Cd6SSe2Te3 (space group Pm) | hybrid DFT (HSE06) | calculated smallest direct gap: 1.287 eV
NaCl-type calcium telluride, 1.5 GPa | DFT-PBEsol | calculated smallest direct gap: 2.434 eV
SiGe (space group P-6m2), +3.6% shear strain between [0001] and [11-20] | DD-r²SCANH | calculated smallest direct gap: 1.211 eV
In3Al2P4Sb (space group R3m), under biaxial strain of +1.5% in the (0001) plane | hybrid DFT (HSE06) | calculated smallest direct gap: 0.307 eV | energy relative to the unstrained cell: 4.927 meV/atom | mean in-plane stress, positive in tension: 2.056 GPa
ZrGe3Si2N8 (space group R-3m) | DFT (r2SCAN) | calculated smallest direct gap: 1.741 eV
CsIrTe2 (space group P6_3/mmc) | DSH | calculated smallest direct gap: 1.716 eV
silver aluminium selenide (space group P3m1), -0.75% strain applied along the [1-100] axis | PBE0 | calculated smallest direct gap: 2.678 eV | energy relative to the unstrained cell: 0.320 meV/atom | uniaxial stress, positive in tension: -0.643 GPa [experiment: unstrained AgAlSe2 (I-42d): band gap = 2.55 eV]
Cs2ZnGeCl6 (space group Fm-3m) | HISS (remark: doubtful: the cell's symmetry or starting geometry may have kept it from a lower structure) | calculated smallest direct gap: 4.089 eV | hole mass (harmonic mean over directions): 0.630 m_e